[r2SCAN meta-GGA] RhTiSbO6 in P4_2nm: modulus of rigidity = 96 GPa, E = 253 GPa
[r2SCAN meta-GGA] Fe2NiPt(2 1 2) slab in P4/mmm: E_surf = 2.28 J m-2
[r2SCAN meta-GGA] WMn3B4 in Pm: modulus of rigidity = 188 GPa, E = 453 GPa
[HSE06 hybrid DFT] KCuS in Pnma: calculated band gap = 2.94 eV
[an independent-particle absorption spectrum (r2SCAN, shifted to HSE06's gap)] Hg2WO4 in C2/c: calculated absorption onset relative to the band gap = 0.24 eV, birefringence (λ = 589 nm) = 0.637, RI at 589 nm = 2.41
[isotropic Eliashberg theory in PBEsol] HfTi2TaN4 in I4/mmm: isotropic Eliashberg Tc = 18.6 K
[r2SCAN meta-GGA] CoNiB2 in Amm2: calculated band gap = 0.00 eV
[r2SCAN meta-GGA] YScH2O2 in P-4m2: calculated band gap = 3.22 eV
[DD-r2SCANH with spin-orbit coupling] MgCdZn2Te4 in Pm: bandgap difference (lowest direct − fundamental, DD-r2SCANH) = 0.00 eV
[r2SCAN meta-GGA] MnPd3 in P6_3/mmc: largest atomic magnetic moment = 4.21 μB, μ0M = 0.98 T, magnitude of the spin polarization at the Fermi level = 68 %, energy of the lowest non-ferromagnetic order relative to the ferromagnetic state = 12 meV per magnetic atom [observed: MnPd3 (phase not stated): ordered moment 4 μB (for Mn, neutron diffraction)]
[r2SCAN meta-GGA] MgAl2S4 in Cmcm: cell volume per atom = 22.9 Å^3/atom [observed: MgAl2S4 (Pnma): volume 19.10 Å³/atom (diffraction)]
[HSE06 hybrid DFT] MgBeMn2Al4Mo3O16 in P3m1: calculated minimum direct band gap = 2.57 eV, calculated fundamental gap including spin–orbit effects = 2.38 eV, crystallographic density Dx = 4.84 g/cc, decomposition energy ΔEd (compound minus competing phases) = 29 meV per atom
[Boltzmann equation in r2SCAN] Ag2Ga2TeS3 in C2: mean κ_lat at T = 300 K obtained by solving the phonon Boltzmann equation with r2SCAN force constants = 0.64 W/mK, r2SCAN BTE phonon thermal conductivity κph in the direction of poorest heat conduction at 300 K = 0.57 W/mK, anisotropy factor κ_lat(max)/κ_lat(min) at T = 300 K from the BTE with the r2SCAN meta-GGA = 1.28, mean fractional phonon linewidth at T = 300 K from r²SCAN Boltzmann transport calculations = 4.38 %, wave-like tunneling fraction of the lattice thermal conductivity at 300 K from the Boltzmann transport equation with r2SCAN = 18.84 %
[G0W0 with spin-orbit coupling] TlLa2NbMo2O12 in P4/nbm: calculated band gap = 4.57 eV
[Boltzmann transport at a constant relaxation time (r2SCAN's bands fitted to HSE06's, with spin-orbit coupling)] CsLa2ZnTe4I in I4/mcm, temperature: 900, bands: hse06, doping: 19: CRTA Seebeck coefficient α at 900 K for 10¹⁹ cm⁻³ electron doping = -361 uV/K, transport effective mass at an electron density of 10¹⁹ cm⁻³ and 900 K = 0.57 m_e, complexity factor at 900 K under 10¹⁹ cm⁻³ electron doping = 0.9, maximum n-type power factor at 900 K (τ = 10 fs) = 16.4 μW/(cm K²), peak thermoelectric power factor (PF) for electrons along the most favorable axis at 900 K with a constant relaxation time of 10 fs = 24.8 μW/(cm K²), ratio of the maximum n-type power factor along the best axis to the worst-axis power factor at the same carrier concentration and 900 K = 29.3
[r2SCAN meta-GGA] Sc4Nb5C4N5 in I4mm: enthalpy of formation = -1.39 eV/atom